With r²SCAN, we obtain for LiBO2 (P212121, no. 19) an incompressibility of 40 GPa.

With r²SCAN, we obtain for RbH2PO4 (P21, no. 4) an incompressibility of 24 GPa.

With r²SCAN, we obtain for Cu3PS4 (I-42m, no. 121) an incompressibility of 89 GPa.

When MgS (Fm-3m) is measured, the bulk modulus is 78.9 GPa (powder, high-pressure equation of state). Calculations on NiAs-type MgS (P63/mmc, no. 194) with r²SCAN yield an incompressibility of 74 GPa.

Calculations on Th3C2S2 (R-3m) with r2SCAN+rVV10 yield an incompressibility of 56 GPa.

With r²SCAN, we obtain for C14 Ta2Ni3Si (no spin) an incompressibility of 247 GPa.

Calculations on LiPd2Zn (Fm-3m) (no spin) with r²SCAN yield an incompressibility of 125 GPa.

Calculations on Ni3PdZn2B2 (Cm) (no spin) with r²SCAN yield an incompressibility of 186 GPa.

Calculations on CoBO3 (P63/m) with r2SCAN+U yield an incompressibility of 100 GPa.

With r²SCAN, we obtain for ZrZn2Al2 (Cmmm, no. 65) an incompressibility of 107 GPa.

With r²SCAN, we obtain for AgBaCuO4 (C2/m, no. 12) an incompressibility of 62 GPa.

With r²SCAN, we obtain for GdPtAl2 (Cmcm, no. 63) an incompressibility of 98 GPa.

Calculations on YbMgSn (P63mc, no. 186) with r²SCAN yield an incompressibility of 44 GPa.

With PBE, we obtain for Ti6BiSb (R-3, no. 148) an incompressibility of 110 GPa.

Calculations on Cu2Be4S3 (P-4m2, no. 115) with PBE yield an incompressibility of 90 GPa.

With PBE, we obtain for LiIr2Al (Fm-3m, no. 225) an incompressibility of 189 GPa.

Calculations on NbFeP (Pnma) with PBE yield an incompressibility of 250 GPa.

Calculations on Li6Si2O7 (P-421m, no. 113) with r2SCAN+rVV10 yield an incompressibility of 72 GPa.

With PBE, we obtain for NiRh3As2 (P-4m2) an incompressibility of 189 GPa.

With PBE, we obtain for ErRuSn (Imm2) an incompressibility of 113 GPa.

With r2SCAN+rVV10, we obtain for BaSF (C2/m, no. 12) an incompressibility of 51 GPa.

Calculations on YIrPtSi2 (P4/nmm, no. 129) with PBE yield an incompressibility of 171 GPa.

With r²SCAN, we obtain for Ba3SrTa2O9 (P-3m1, no. 164) an incompressibility of 109 GPa.

With r²SCAN, we obtain for LaAuO3 (Pbcm) an incompressibility of 116 GPa.

In the lab, HfO2 (PbCl2 type, Pnma) shows a bulk modulus of 340 GPa. With r2SCAN+rVV10, we obtain for rutile HfO2 an incompressibility of 232 GPa.

Calculations on NdTcB2O8 (P-1, no. 2) with r2SCAN+rVV10 yield an incompressibility of 28 GPa.

In the lab, VN (Fm-3m) shows a bulk modulus of 268 GPa (single crystal, film, Voigt-Reuss-Hill average of measured single-crystal elastic constants). Calculations on VN (I41md, no. 109) with r²SCAN yield an incompressibility of 357 GPa.

With PBE, we obtain for LuMoCS (P63mc, no. 186) an incompressibility of 161 GPa.

When Li2O2 (P63/mmc) is measured, the bulk modulus is 94.77 GPa (powder, synchrotron XRD in a diamond anvil cell to 57 GPa). Calculations on hexagonal Li2O2 (P63/mmc, no. 194) with PBE yield an incompressibility of 72 GPa.

Calculations on LiNi4CuSi2 (P4/mmm, no. 123) with r²SCAN yield an incompressibility of 189 GPa.

With r²SCAN, we obtain for EuPtSb (Pnma) an incompressibility of 91 GPa.

With r²SCAN, we obtain for Gd2Au (Pnma, no. 62) an incompressibility of 60 GPa.